Computed values

Sn3Ge3N8 [Pm], +1.5% biaxial strain in the (100) plane / GGA-PBE / volume: 15 Å³/atom
Ru4GeSi3 [R3] / GGA-PBEsol / volume: 13 Å³/atom
intermetallic MnFe2Ni3 [Pmma] / MEAM (force field) / volume: 12 Å³/atom
In2AlGaAs4 [Pm], +2.25% biaxial strain in the (010) plane / GGA-PBE / volume: 27 Å³/atom
rock-salt calcium sulfide, 0.5 GPa / GGA-PBE / volume: 23 Å³/atom [experiment: CaS (Fm-3m) at ambient pressure: volume = 23.03 Å³/atom (diffraction)]
B4AsN3 [P-43m] / MACE-MPA-0 (machine-learned potential) / volume: 8 Å³/atom
AsBiF12Li2 [P-1], (001)-plane biaxial strain: -0.8% / SevenNet-l3i5 (machine-learned potential) / volume: 14 Å³/atom
ordered SnS0.5Se0.5 [R-3m], 2 GPa / PBE+SOC / volume: 25 Å³/atom
intermetallic PdAuAg6 [P4/mmm], (001)-plane biaxial strain: -0.8% / GGA-PBEsol / volume: 16 Å³/atom
ordered Zn2Sn0.5Si0.5O4 [I-4] / GGA-PBEsol / volume: 12 Å³/atom
ordered Ga0.625Al0.375Se [P3m1], (0001)-plane biaxial strain: -1% / r2SCAN+D3(BJ) / volume: 24 Å³/atom
Ga6PN5 [P31m], +1% biaxial strain in the (0001) plane / GGA-PBEsol / volume: 13 Å³/atom
TaVO5 [I4mm] / PET-MAD-S 1.6+D3(BJ) (machine-learned potential) / volume: 17 Å³/atom [experiment: TaVO5 (Pnma): volume = 16.19 Å³/atom (diffraction)]
thallium indium antimonide TlInSb2 [P4/mmm] / GGA-PBEsol / volume: 28 Å³/atom
lithium manganese sulfide LiMnS2 [R-3m], (10-10)-plane biaxial strain: -2.25% / GGA-PBE (remark: not the ground state) / volume: 16 Å³/atom
stannite-type copper cadmium tin selenide / SevenNet-0 (machine-learned potential) / volume: 25 Å³/atom [experiment: volume = 24.26 Å³/atom (diffraction)]
hafnium chromium carbide HfCrC2 [P4/mmm] / GGA-PBEsol (remark: not the ground state) / volume: 11 Å³/atom
CdLiO4P [I-4], (110)-plane biaxial strain: -1.6% / GGA-PBE / volume: 14 Å³/atom [experiment: unstrained CdLiO4P (Pna21): volume = 11.54 Å³/atom (diffraction)]
disilicon dinitride oxide (Si2N2O) [Cmc2_1], (010)-plane biaxial strain: +3% / PBE+D3(BJ) / volume: 12 Å³/atom [experiment: unstrained Si2N2O (Cmc21): volume = 11.82 Å³/atom (diffraction)]
TiGaSb [Fdd2], +0.8% biaxial strain in the (010) plane / GGA-PBEsol / volume: 18 Å³/atom
ordered Sn0.25Ge0.375Si0.375 [Pm], (001)-plane biaxial strain: +2.4% / GGA-PBE / volume: 26 Å³/atom
indium monosulfide (InS) [I4/mcm] / GGA-PBE / volume: 27 Å³/atom [experiment: InS (Pnnm): volume = 23.29 Å³/atom (diffraction)]
fcc copper / DFT-LDA / volume: 11 Å³/atom [experiment: volume = 11.79 Å³/atom (293 K, diffraction)]
CdZnTe2 [P3m1] / bond-order (force field) / volume: 31 Å³/atom